Calculated properties

Crystal	Symmetry	Case	Method	Remark	Result	experimental value
monoclinic CH5NO2	Pc	at 3 GPa	HSE06+D3(BJ)	-	calculated minimum direct band gap 6.226 eV	-
tetragonal NbTl2FrS4	I-42m	+0.8% uniaxial strain along [110]	HSE	-	calculated minimum direct band gap 3.347 eV	-
rhombohedral ordered NaSn0.5Ge0.5Cl3	R3	-0.5% uniaxial strain along [1-100]	PBEsol+D3(BJ)	-	calculated minimum direct band gap 3.702 eV	-
orthorhombic TaLaSe4	Cmc2_1	-	B3PW91	-	calculated minimum direct band gap 0.968 eV	-
tetragonal ordered CdS0.2Te0.8	I-4	+2.25% shear strain between [001] and [110]	HSE	-	calculated minimum direct band gap 1.489 eV; strain energy 1.129 meV per atom; shearing stress (τ) 0.486 GPa	-
NaRhS2	P-3m1	-1% uniaxial strain along [11-20]	HSE	-	calculated minimum direct band gap 2.323 eV	-
trigonal Zr3SSe5	P3m1	+1% biaxial strain in the (0001) plane	WC	-	calculated minimum direct band gap 0.867 eV	-
tetragonal ordered PtS0.5Se0.5	P-4m2	-	GGA-PBEsol	-	calculated minimum direct band gap 0.187 eV	-
tetragonal InGaSrS4	P4/nbm	-	r2SCAN0	-	calculated minimum direct band gap 4.845 eV	-
tetragonal ordered ZnSn0.5Ge0.5As2	I-4	-	TASK	-	calculated minimum direct band gap 0.951 eV	-
rhombohedral BiSc2NaO6	R3	at 4 GPa	r²SCAN	-	calculated minimum direct band gap 2.445 eV	-
ecandrewsite (TiZnO3)	-	+0.75% uniaxial strain along [0001]	HSE	-	calculated minimum direct band gap 4.792 eV	unstrained TiZnO3 (R-3): band gap 3.1 eV
orthorhombic Ga2Al3P3Bi2	Imm2	-	HSE	-	calculated minimum direct band gap 0.893 eV	-
orthorhombic Lu4Se3O4	Amm2	-	HSE	doubtful: the k-mesh, or the interpolation on it, may be too coarse	calculated minimum direct band gap 1.715 eV	-
rhombohedral IrAgS2	R-3m	-	HSE	-	calculated minimum direct band gap 2.227 eV	-
wurtzite CdSe	P63mc	-1% biaxial strain in the (10-10) plane	HSE	-	calculated minimum direct band gap 1.581 eV	unstrained CdSe (P63mc): band gap 1.7 eV (300 K)
tetragonal Al4NPAs2	P-4m2	on the lattice of Ga4NPAs2	GGA-PBEsol	-	calculated minimum direct band gap 0.536 eV	-
Ba2Ag5BiSe5S	Cm	-	BEEF-vdW	-	calculated minimum direct band gap 1.150 eV	-
rock-salt MgSe	Fm-3m	-	MVS	-	calculated minimum direct band gap 4.258 eV	MgSe (zincblende, F-43m): band gap 4.0 eV
Ga5AlP6	P31m	on the lattice of Ga5AlAs6	HSEsol	-	calculated minimum direct band gap 1.758 eV	-
monoclinic NbYO4	P2/c	-2.4% uniaxial strain along [100]	HSE	-	calculated minimum direct band gap 5.403 eV; strain energy 5.575 meV per atom; stress along the uniaxial loading direction (positive for tension) -6.046 GPa	unstrained NbYO4 (C2/c): band gap 4.1 eV (powder, absorption edge and luminescence excitation)
rhombohedral Mg2CdS2Se	R3m	-	HSE	-	calculated minimum direct band gap 2.558 eV	-
triclinic RbAsCl3F	P1	-1.5% biaxial strain in the (001) plane	r2SCAN0	-	calculated minimum direct band gap 5.814 eV	-
rhombohedral ScLaO3	R3c	-	HSE	-	calculated minimum direct band gap 5.881 eV	ScLaO3 (Pnma): band gap 6.0 eV (onset of optical conductivity)
rhombohedral In2ScLaO6	R-3	+0.8% uniaxial strain along [11-20]	HSE	-	calculated minimum direct band gap 4.495 eV	-
MgAcSnBr	R-3m	-	HSE06+D3(BJ)	-	calculated minimum direct band gap 1.394 eV; directionally averaged hole effective mass (harmonic mean) 0.449 mₑ	-
orthorhombic PbBa2F6	Immm	+1.6% biaxial strain in the (010) plane	r2SCAN+SOC	-	calculated minimum direct band gap 5.238 eV	-
fergusonite LuNbO4	C2/c	+1.6% uniaxial strain along [100]	HSE	-	calculated minimum direct band gap 5.346 eV	-
tetragonal BiYO2F2	P-4m2	-	optB88-vdW	-	calculated minimum direct band gap 3.073 eV	-
monoclinic SnHgAg2S3Se	Cm	+1% uniaxial strain along [010]	HSE	-	calculated minimum direct band gap 0.861 eV; strain energy 0.347 meV per atom; stress along the uniaxial loading direction (positive for tension) 0.482 GPa	-
Ca4PbO5	I4/m	-	GGA-PBEsol	-	calculated minimum direct band gap 2.605 eV	-
orthorhombic SnTe	Cmc2_1	-	M06-SX	-	calculated minimum direct band gap 1.251 eV	SnTe (NaCl type, Fm-3m): band gap 0.18 eV (at L)